With DFT-PBEsol, we obtain for Y2Al (Pnma) a cell volume per atom of 25.6 Å3/atom. With DFT (r2SCAN), we obtain for Pt4Cu3Sn (I4/mmm) a cell volume per atom of 14.4 Å3/atom. Calculations on HgPb3Te4 (Pm-3m) with MS2 yield a cell volume per atom of 31.9 Å3/atom. Calculations on tetragonal MgGa2SiAs4 (I-42m, no. 121) with DFT (r2SCAN) yield a cell volume per atom of 23.1 Å3/atom. With DFT-PBEsol, we obtain for monoclinic Sr2Zn2InGa5 (C2, no. 5) a cell volume per atom of 20.9 Å3/atom. Calculations on MgPb7Se7S (Cm) with DFT (r2SCAN) yield a cell volume per atom of 28.1 Å3/atom. With SCAN+rVV10, we obtain for orthorhombic HfTa2WSi2 (Fmm2, no. 42) a cell volume per atom of 15.8 Å3/atom. With Stillinger-Weber (force field), we obtain for tetragonal Zn4S3Te (I-42m, no. 121) a cell volume per atom of 22.1 Å3/atom. With DFT-PBEsol, we obtain for rhombohedral InNiO3 (R3c, no. 161) (remark: doubtful) a cell volume per atom of 10.4 Å3/atom. Calculations on tetragonal ScHfZn2 (P4/mmm, no. 123) with DFT (r2SCAN) yield a cell volume per atom of 18.0 Å3/atom. Calculations on orthorhombic SrAgAl2Si (Imm2, no. 44) with PET-MAD-S 1.6 (machine-learned potential) yield a cell volume per atom of 20.8 Å3/atom. Calculations on orthorhombic silicon monotelluride (Cmc2_1, no. 36) with HSE06+D3(BJ) yield a cell volume per atom of 26.5 Å3/atom. With r²SCAN+D3(BJ)-ATM+SOC, we obtain for monoclinic Nb2VC2 (C2/m, no. 12) a cell volume per atom of 12.1 Å3/atom. Calculations on hexagonal Ti5Ta (P-62m, no. 189) with PET-OMat-S (machine-learned potential) yield a cell volume per atom of 17.4 Å3/atom. With DFT (r2SCAN), we obtain for rhombohedral Ba2Pd6GaAs (R-3m, no. 166) a cell volume per atom of 21.9 Å3/atom. With TM, we obtain for monoclinic Ag3Pd2Sn (C2, no. 5) a cell volume per atom of 16.7 Å3/atom. Calculations on PtNiCu6 (C2/m) with MACE-MPA-0 (machine-learned potential) yield a cell volume per atom of 12.4 Å3/atom. Calculations on orthorhombic vanadyl trifluoride (Cmc2_1, no. 36) with PET-OMAD-S+D3(BJ) (machine-learned potential) (remark: doubtful: it relaxed to a cell whose proportions differ from the given one's by over 8%) yield a cell volume per atom of 12.7 Å3/atom. As measured, VOF3 (P21/c) has a volume of 13.02 Å³/atom (183 K, diffraction). Calculations on TaW2S4Te2 (Cm) with r²SCAN+D3(BJ) yield a cell volume per atom of 21.0 Å3/atom. With r²SCAN+D3(BJ)-ATM, we obtain for tetragonal SrScAs (P4/nmm, no. 129) a cell volume per atom of 28.9 Å3/atom. Calculations on monoclinic NbSnTe3Se (Pm, no. 6) with r²SCAN+rVV10 yield a cell volume per atom of 29.9 Å3/atom. Calculations on monoclinic chromium tetraphosphide (C2/c, no. 15) with hybrid DFT (HSE06) yield a cell volume per atom of 14.5 Å3/atom. Calculations on orthorhombic RbNa2P (Pmmn, no. 59) with DFT-PBEsol yield a cell volume per atom of 29.3 Å3/atom. With DFT-PBEsol, we obtain for rhombohedral YInS2 (R3m, no. 160) a cell volume per atom of 24.6 Å3/atom. Calculations on monoclinic Bi4STeSe4 (Cm, no. 8) with HSE06+D3 yield a cell volume per atom of 29.7 Å3/atom. Calculations on tetragonal Pd2Ge (I4/mmm, no. 139) with DFT (r2SCAN) yield a cell volume per atom of 16.4 Å3/atom. With MACE-MPA-0 (machine-learned potential), we obtain for orthorhombic Cd4ZnSe2Te3 (Imm2, no. 44) a cell volume per atom of 32.6 Å3/atom. With SevenNet-0 (machine-learned potential), we obtain for Li2LaSbO4 (Imma) a cell volume per atom of 14.1 Å3/atom. Calculations on monoclinic KLiZnTe2 (C2/m, no. 12) with SevenNet-l3i5+D3(BJ) (machine-learned potential) yield a cell volume per atom of 28.6 Å3/atom. Calculations on cubic Ta2CrFe (Pm-3m, no. 221) with PET-OMat-S (machine-learned potential) yield a cell volume per atom of 14.5 Å3/atom. Calculations on orthorhombic dichromium boride (Fddd, no. 70) with DFT-PBEsol yield a cell volume per atom of 9.1 Å3/atom. As measured, Cr2B (I4/mcm) has a volume of 9.67 Å³/atom (diffraction). With PET-OMat-S (machine-learned potential), we obtain for orthorhombic CrCoP (Pnma, no. 62) a cell volume per atom of 11.2 Å3/atom.